DFT results

## K1 Na1 S1 [No. 194]
MACE-MPA-0 (machine-learned potential) results
lowest optical phonon at the zone centre (negative if imaginary): 31.19 cm⁻¹

## thorianite (ThO2), pressurized to 9 GPa
HSE06 results
calculated band gap: 6.2 eV
observed: ThO2 (Fm-3m) at ambient pressure: band gap = 5.75 eV

## Al1 B7 N8 [No. 156]
PBEsol results
remark: without LO-TO splitting
highest zone-center phonon frequency: 1256 cm⁻¹

## 3R-ScCuO2
r2SCAN0 results
volume: 13 Å³ per atom
observed: volume = 12.75 Å³/atom (diffraction)